monoclinic FHO3PRb in P2_1/c, no. 14
functional: r2SCAN
mean atomic volume: 15.2 Å³/atom
measured: volume = 15.12 Å³/atom (diffraction)